DFT-PBEsol gives Al2F9Sc (P-3m1, No. 164) a V/N of 13.1 Å^3/atom.
DFT (LDA) predicts that BiI2O2Y (P4mm, No. 99) (remark: without LO-TO splitting) has a maximum zone-center phonon frequency (no LO-TO splitting) of 478 cm⁻¹.
DFT-r2SCAN predicts that MnNi3S4 (P-43m, No. 215) (biaxially strained by -2.25% in the (110) plane) has a V/N of 16.2 Å^3/atom.
r²SCAN+SOC gives HfPt2Se5Te (Cm) an electron effective mass of 0.84 m_0.
LMBJ gives ZnSc2GeN4 (Pm) (remark: doubtful) a direction-averaged hole mass mh (harmonic mean) of 2.781 m_0.
WC predicts that CdMgSSe (P3m1, No. 156) (at 6 GPa) has a direction-averaged hole mass mh (harmonic mean) of 0.506 m_0.
optB86b-vdW predicts that MgSnCu3Ag (R3m) (remark: doubtful: it includes the strain energy of another functional's geometry) has an enthalpy of formation of -0.08 eV/atom.
DFT-HSE06 gives Cu2GeSTe3Zn (Cm, No. 8) (under uniaxial strain of +3.6% in the [010] direction) a theoretical band-gap energy of 0.53 eV.
MS-PBEl gives SnGeTe (P4/nmm) an enthalpy of formation of 0.05 eV/atom.
PET-MAD-S 1.6 (machine-learned potential) gives 9R perovskite BaO3Si (-4.5% [1-100] uniaxial strain, lateral dimensions fixed) a ΔE vs. the undeformed cell of 22.80 meV per atom and a uniaxial normal stress (compression negative) of -14.43 GPa.
In experiments on unstrained InS (Pnnm), the volume is 23.29 Å³/atom (diffraction). PET-OMat-S (machine-learned potential) gives InS (Pnnm, No. 58) (biaxially strained by +1% in the (100) plane) a V/N of 26.4 Å^3/atom.
DFT-HSE06 predicts that Cd4SSe2Te3Zn2 (P1, No. 1) (biaxially strained by -1% in the (100) plane) has a V/N of 28.8 Å^3/atom.
DFT-HSE06 predicts that Ge3HfO12Sr4 (P-1, No. 2) (keeping the Ca4HfGe3O12 lattice) has a theoretical minimum vertical band gap of 4.823 eV.
MACE-MPA-0 (machine-learned potential) predicts that H4Mg2Pd (I4/mmm, No. 139) has an enthalpy of formation of -0.25 eV/atom.
SevenNet-0 (machine-learned potential) gives Au4Al3 (I4/mmm) (+1.8% shear strain between [110] and [001]) a ΔE vs. the undeformed cell of -3.449 meV per atom and a shear stress of -0.611 GPa.
DFT-r2SCAN predicts that As6In7P (R3m, No. 160) has a min. optical phonon freq. at Γ (imag. as negative) of 25.96 cm⁻¹, a mean phonon thermal conductivity κph at a temperature of 300 K of 21.99 W m-1 K-1, an in-plane (⊥ c) lattice thermal conductivity at 300 K of 22.35 W m-1 K-1 and a mean κ_lat of the monoisotopic crystal at T = 300 K of 22.02 W m-1 K-1.
PET-OMat-S (machine-learned potential) gives Rh2O3(II)-type In2O3 ((010) in-plane biaxial strain of +3%, no out-of-plane cell relaxation) a ΔE vs. the undeformed cell of 22.93 meV per atom and an average in-plane normal stress (+ tensile, − compressive) of 8.815 GPa.
DFT-PBEsol predicts that BeCd3Se2Te2 (Cmm2, No. 35) has a direction-averaged hole mass mh (harmonic mean) of 0.548 m_0, a modulus of rigidity (Hill average) of 18.90 GPa, a modulus of elasticity (Hill average) of 50.41 GPa, a highest zone-center phonon frequency of the computed cell of 420.9 cm⁻¹, a mixing energy relative to BeCd3Se4 and BeCd3Te4 in the P-43m structure of 16.39 meV per atom and a Poisson's ratio from the Hill-averaged bulk and shear moduli of 0.334.
DFT (LDA) predicts that Ag2Ga2S3Te (C2, No. 5) has a V/N of 22.4 Å^3/atom.
DFT-PBEsol predicts that BiCsHY (P3m1, No. 156) has an enthalpy of formation of -0.43 eV/atom.
PET-MAD-S 1.6 (machine-learned potential) gives AsCuGeS (R3m, No. 160) a min. optical phonon freq. at Γ (imag. as negative) of 63.48 cm⁻¹, a mean phonon thermal conductivity κph at a temperature of 300 K of 9.977 W m-1 K-1, an in-plane (⊥ c) lattice thermal conductivity at 300 K of 10.86 W m-1 K-1, a c-axis phonon thermal conductivity κph at T = 300 K of 8.205 W m-1 K-1 and a mean κ_lat of the monoisotopic crystal at T = 300 K of 10.11 W m-1 K-1.
DFT-r2SCAN gives As3Ga5Sb2 (I-4m2, No. 119) (remark: without LO-TO splitting) a maximum zone-center phonon frequency (no LO-TO splitting) of 261 cm⁻¹.
DFT (LDA) gives BIn2Pt2 (Immm, No. 71) a mean density of states in a window of roughly ±0.2 eV centred on EF of 0.362 states/eV per atom.
HSE12s predicts that MoRh (P4/mmm, No. 123) (remark: without LO-TO splitting) has a maximum zone-center phonon frequency (no LO-TO splitting) of 201 cm⁻¹.
WC gives NbGaF6 (P312) a direction-averaged hole mass mh (harmonic mean) of 1.390 m_0.
HISS predicts that CoMnNiZn (F-43m, No. 216) has a magnetization M of 1.56 μB per atom.
DFT-r2SCAN gives AlAs3Bi3In5 (P3m1, No. 156) (remark: without LO-TO splitting) a maximum zone-center phonon frequency (no LO-TO splitting) of 342 cm⁻¹.
DFT-HSE06 predicts that CdF6Si (R-3, No. 148) (remark: doubtful: it includes the strain energy of another functional's geometry) has an enthalpy of formation of -2.96 eV/atom.
DFT-HSE06 predicts that CuSnTa (P63/mmc, No. 194) (remark: doubtful: it includes the strain energy of another functional's geometry) has an enthalpy of formation of 0.12 eV/atom.
PET-OMAD-S+D3(BJ) (machine-learned potential) gives Ga2MgN4Pb (I-42m, No. 121) a V/N of 12.8 Å^3/atom.
In the lab, unstrained Si2Zr (Cmcm) shows a volume of 16.71 Å³/atom (diffraction). DFT-PBEsol gives C49 Si2Zr (under uniaxial strain of -1.5% in the [100] direction) a V/N of 16.2 Å^3/atom.
LAK predicts that PtN2 (Pa-3) has a V/N of 9.7 Å^3/atom.